Formula & Space group & experiment & Method & Result \\
\hline
cubic LAO & Pm-3m & LaAlO3 (R-3c): band gap = 5.6 eV (single crystal, optical measurement) & HSE06 & theoretical lowest direct bandgap 5.03 eV \\
Sr2LaAlO5 & Fmmm & - & HSE06 & theoretical lowest direct bandgap 5.11 eV; mass per unit volume 5.43 g/cm^3; energy relative to competing phases 29 meV per atom \\
Si6C6H7 & Cm & - & HSE06 & theoretical lowest direct bandgap 3.24 eV \\
Tl2ZnB2O5 & C2/c & - & HSE06 & theoretical lowest direct bandgap 4.21 eV \\